## ordered ZnS0.6Se0.2Te0.2 (R3m, rhombohedral), biaxially strained by -1.5% in the (10-10) plane
r²SCAN results
lowest zone-center optical phonon frequency (negative if imaginary): 35.34 cm-1

## ordered ZnS0.75Se0.25 (P-4m2, tetragonal), under 16 GPa
PET-MAD-S 1.6 (machine-learned potential) results
mean atomic volume: 17.4 Å³ per atom

## GeInSbSe (P3m1, trigonal), constrained to the GeGaSbSe lattice
rVV10 results
remark: without LO-TO splitting
highest phonon wavenumber at q = 0 (without LO–TO splitting): 252 cm-1

## CuV2Te4 (C2/m, monoclinic)
HSE12 results
mean atomic volume: 24.1 Å³ per atom

## K3Lu3SeS5 (P31m)
PBEsol results
mean electronic dielectric constant ε_∞: 5.183
static refractive index n(0) averaged over directions: 2.277
n_e − n_o: -0.309

## WPt3 (P4/mmm, tetragonal)
LDA results
mean atomic volume: 14.8 Å³ per atom

## zinc-blende HgSe (F-43m), -1% biaxial strain in the (110) plane
PBEsol results
mean atomic volume: 28.6 Å³ per atom
experiment: unstrained HgSe (F-43m): volume = 28.15 Å³/atom (diffraction)

## Cr3N2 (R-3m, rhombohedral)
r²SCAN results
net magnetic moment μ: 1.31 μ_B/atom

## LiHSe (Cc, monoclinic), +1.6% uniaxial strain parallel to [001]
MN15 results
calculated band-gap energy: 5.00 eV

## Y2HfC3 (I4/mmm, tetragonal)
PBEsol results
single-crystal elastic constant C33: 302.1 GPa
single-crystal elastic constant C44: 84.12 GPa
intraband plasma frequency ω_p (isotropic average): 5.765 eV
ω_p (basal plane): 6.019 eV
unscreened plasma frequency along c: 5.219 eV
ρ × λ (directional average): 8.273 10⁻¹⁶ Ω m²

## CsKPbF6 (P3m1, trigonal), biaxially strained by -1% in the (0001) plane
r²SCAN results
remark: without LO-TO splitting
highest phonon wavenumber at q = 0 (without LO–TO splitting): 509 cm-1

## HfMnPdRh (F-43m, cubic)
PBEsol results
remark: without LO-TO splitting
highest phonon wavenumber at q = 0 (without LO–TO splitting): 194 cm-1

## BaAlInO4 (P63, hexagonal)
MACE-MPA-0 (machine-learned potential) results
mean atomic volume: 17.6 Å³ per atom

## 1T-TiSe2, +2.4% uniaxial strain parallel to [1-100]
HSE12s results
calculated band-gap energy: 0.00 eV
experiment: unstrained TiSe2 (1T, normal (undistorted) phase, P-3m1): band gap = 0.08 eV (single crystal, ARPES)

## Ca2AuZn6 (P-3m1, trigonal)
SOGGA results
remark: doubtful
electronic density of states near the Fermi level (within about 0.2 eV): 0.436 states/eV per atom

## Au5In (P-62m, hexagonal)
r²SCAN results
electronic density of states near the Fermi level (within about 0.2 eV): 0.284 states/eV per atom
Hill-averaged shear modulus G_H: 17.38 GPa
E_Hill: 50.02 GPa
single-crystal elastic constant C11: 162.4 GPa
single-crystal elastic constant C12: 134.3 GPa
single-crystal elastic constant C13: 120.2 GPa

## BaMgC4 (Cmmm, orthorhombic), constrained to the CaMgC4 lattice
r²SCAN results
calculated band-gap energy: 0.57 eV

## spinel ZnIn2O4 (Fd-3m, cubic)
r²SCAN results
mean atomic volume: 12.7 Å³ per atom

## ordered YZn2Al1.5Ga0.5 (C222, orthorhombic)
MACE-MPA-0 (machine-learned potential) results
mean atomic volume: 18.6 Å³ per atom

## LaPbSOCl (Pm, monoclinic)
HSE06 results
calculated band-gap energy: 3.23 eV

## ordered PbSi0.5Ge1.5 (P3m1, trigonal)
r2SCAN+rVV10 results
ΔH_f: 0.28 eV atom⁻¹

## Zr2VFe3 (R-3m, rhombohedral), under 16 GPa
LDA results
remark: doubtful: it relaxed to a cell whose proportions differ from the given one's by over 8%
electronic density of states near the Fermi level (within about 0.2 eV): 1.038 states/eV per atom
spin polarization near the Fermi level: -6.81 %
largest atomic spin magnetic moment: 0.127 μB

## BiSbSe3 (Pmn21, orthorhombic)
BEEF-vdW results
ΔH_f: -0.32 eV atom⁻¹

## PbZnSeTe (R3m, rhombohedral)
r2SCAN+rVV10 results
calculated band-gap energy: 0.71 eV

## ZrTiZn10 (C2/m)
r2SCAN+D3(BJ)-ATM results
electronic density of states near the Fermi level (within about 0.4 eV): 0.392 states/eV per atom
mixing energy relative to TiZn5 and ZrZn5 in the Cmmm structure: 6.969 meV atom⁻¹

## As4O2Se3S (P1)
PBEsol+D3(BJ) results
remark: doubtful: this method may have relaxed the cell to another structure than the given one
hole effective mass (harmonic mean over directions): 0.128 m_e

## LuGeTe (P4/nmm, tetragonal)
PBEsol results
ΔH_f: -0.88 eV atom⁻¹

## Ru2InSn (P4/mmm)
HSE06 results
single-crystal elastic constant C33: 340.7 GPa
single-crystal elastic constant C44: 102.4 GPa
VRH Poisson's ratio: 0.281
polycrystalline longitudinal elastic wave velocity v_l: 5.469 km s⁻¹
polycrystalline transverse sound velocity: 3.019 km s⁻¹
Debye temperature derived from elastic moduli: 396.4 K

## ScHfAg4 (P4/mmm, tetragonal)
PBEsol results
electronic density of states near the Fermi level (within about 0.2 eV): 0.451 states/eV per atom
Hill-averaged shear modulus G_H: 33.17 GPa
E_Hill: 91.16 GPa
single-crystal elastic constant C11: 134.3 GPa
single-crystal elastic constant C12: 129.9 GPa
single-crystal elastic constant C13: 88.38 GPa

## Ruddlesden–Popper NaLaTiO4
PBEsol results
lowest zone-center optical phonon frequency (negative if imaginary): 66.65 cm-1
mean electronic dielectric constant ε_∞: 4.596
static refractive index n(0) averaged over directions: 2.144
n_e − n_o: -0.125

## rocksalt TiC (Fm-3m, cubic)
TM results
electronic density of states near the Fermi level (within about 0.2 eV): 0.143 states/eV per atom
intraband plasma frequency ω_p (isotropic average): 3.720 eV
ρ × λ (directional average): 22.84 10⁻¹⁶ Ω m²

## tetrarooseveltite (BiAsO4), -1.5% (110) biaxial strain, out-of-plane dimension fixed
HSE06 results
calculated minimum vertical band gap: 4.608 eV